With HSE12s, we obtain for Ca2ZrSnN4 (space group No. 10) (at 4 GPa) a theoretical smallest direct gap of 2.386 eV.
Calculations on PbHgSSe (space group P3m1) with MVS yield a theoretical smallest direct gap of 1.648 eV.
Calculations on zinc-blende boron phosphide (-3.6% biaxial strain in the (111) plane) with r²SCAN+D3(BJ) yield a theoretical smallest direct gap of 2.954 eV. Experimentally, BP (F-43m) has a smallest direct gap of 4.25 eV (film, photo- and electroreflectance).
With DD-PBE0, we obtain for quartz (silica) (space group No. 154) (-2% biaxial strain in the (0001) plane) a theoretical smallest direct gap of 10.68 eV. Experiment gives unstrained SiO2 (P42/mnm) an optical gap of 8.75 eV (single crystal, 290 K, optical absorption threshold).
Calculations on ordered Al0.25In0.75P (space group No. 215) (-2% uniaxial strain along [111]) with HSE06 yield a theoretical smallest direct gap of 2.010 eV. In the lab, Al0.25In0.75P (alloy, P63mc) shows a band gap of 2.05 eV (nanostructure, 300 K, cathodoluminescence).
With HSE06, we obtain for Mg5ZnS3Se3 (space group No. 146) a theoretical smallest direct gap of 3.580 eV.
Calculations on HfSnO4 (space group No. 113) with r²SCAN+SOC yield a theoretical smallest direct gap of 3.364 eV.
Calculations on CaY2O4 (space group No. 227) with DD-RSH-CAM+SOC yield a theoretical smallest direct gap of 7.492 eV.
Calculations on LuSc2InN4 (space group No. 47) with LDA yield a theoretical smallest direct gap of 0.536 eV.
Calculations on zinc-blende gallium nitride (+1.2% biaxial strain in the (110) plane) with r2SCAN yield a theoretical smallest direct gap of 1.969 eV. In experiments on unstrained GaN (β, F-43m), the band gap is 3.23 eV (300 K, direct).
Calculations on Cs2Pd2PtSe4 (space group Fmmm) (+1.5% biaxial strain in the (010) plane, other dimensions held) with rev-vdW-DF2 yield a theoretical smallest direct gap of 1.133 eV.
With r²SCAN+D4, we obtain for cinnabar mercury telluride a theoretical smallest direct gap of 0.983 eV. In experiments on HgTe (F-43m), the band gap is 0.0 eV (300 K).
With DD-r²SCANH, we obtain for greenockite (cadmium sulfide) a theoretical smallest direct gap of 2.551 eV. Experimentally, it has a band gap of 2.5 eV (wurtzite).
Calculations on Na2TaBiO6 (space group No. 146) with HSEsol yield a theoretical smallest direct gap of 3.037 eV.
Calculations on ordered CaSe0.25Te0.75 (space group No. 65) with CAM-B3LYP yield a theoretical smallest direct gap of 5.086 eV, a shear modulus (Hill average) of 28.54 GPa, a Young's modulus (Hill average) of 69.84 GPa, a Poisson's ratio (Hill average) of 0.224, a longitudinal speed of sound in a polycrystal of 4.403 km/s and a transverse speed of sound in a polycrystal of 2.627 km/s.
Calculations on In4C2SSe (space group No. 82) with HSE12s yield a theoretical smallest direct gap of 1.365 eV and a hole mass (harmonic mean over directions) of 0.232 m_e.